Simulation summary

According to r2SCAN+rVV10, Y2Se3 (Fddd) has a max. principal κL (300 K, BTE, r2SCAN) of 3.72 W/(m·K). According to r2SCAN+rVV10, the (101) surface plane of NdZnBi₂ (P4/nmm) has an electron work function of 4.2 eV. According to DD-r2SCANH with spin-orbit coupling, Rb₂In₂As₂O (C2/m) has a calculated band gap Eg of 1.9 eV. At the DFT-HSE06 level, BaZn(BO₃)F (P6̄) shows a calculated band gap Eg of 5.5 eV. When it is measured, the optical gap is 5.56 eV (UV cut-off). According to DFT-r2SCAN, stannite Cu₂HgGeTe₄ (I4̄2m) has a phonon mean free path at 50% cumulative lattice thermal conductivity at 300 K (BTE, r2SCAN) of 91.4 nm and a r2SCAN BTE 4ph share of heat-carrying phonon scattering at T = 300 K of 19.9 %. According to DFT-r2SCAN, the (110) surface plane of La₂ZrO₅ (Pnma) has a specific surface energy of 0.9 J/m^2. According to DFT-r2SCAN, ZnIn₂SnO₆ (R3) has a calculated band gap Eg of 1.9 eV. At the r2SCAN+rVV10 level, Sr6Bi3O (Cmc21) shows a bulk modulus B0 of 27 GPa. According to DFT-HSE06, Ca2CuO2Cl (R-3m) has a calculated minimum direct band gap of 4.28 eV. At the DFT-r2SCAN level, the (40-41) surface of Al4B6O15 (R3) (remark: may be polar) shows a specific surface energy of 1.4 J/m^2. At the r2SCAN+rVV10, for the best-conducting or the mean polarisation level, Y₆In₂O (Fm3̄m) (remark: above a zero of ε1 at 0.36 eV that is too damped to count) shows a lowest plasmon excitation energy (polarization-averaged or polarized along the best-conducting direction) of 13.15 eV. At the DFT-r2SCAN level, LiYbPb (P6̄m2) shows a cell volume per atom of 25 Å³ per atom. Measurements on it find a volume of 25.42 Å³/atom (293 K, diffraction). According to Boltzmann equation in the hybrid HSE06, Cd₄SeS₃ (Pmn2₁) has a ratio of coherences' conductivity κC to total lattice thermal conductivity at 300 K (Boltzmann equation, HSE06) of 1.31 %, a κL,max/κL,min at 300 K (HSE06, BTE) of 1.15, a phonon thermal conductivity κph in the direction where it is lowest, from the Boltzmann equation with HSE06 at 300 K of 9.96 W/(m·K), a HSE06-BTE average phonon linewidth normalized by frequency at 300 K of 1.52 %, an orientationally averaged κph at T = 300 K from the BTE with HSE06 force constants of 10.58 W/(m·K) and an isotropically averaged κph for 20 nm grains at 300 K at the HSE06 level of 1.74 W/(m·K). At the DFT-HSE06 level, CaMnSnO₄ (Pmc2₁) shows a largest local moment of 4.28 μB, a magnetization of 0.00 T and an energy by which FM order is favored over the best competing order of -30 meV per magnetic atom. At the DFT-r2SCAN level, Mg6Sn2Ge (P-3m1) shows a modulus of elasticity in shear of 39 GPa and a Young modulus of 93 GPa. At the r2SCAN+rVV10 level, La₇Pb₃O₂ (Cmmm) shows a bulk modulus B0 of 65 GPa.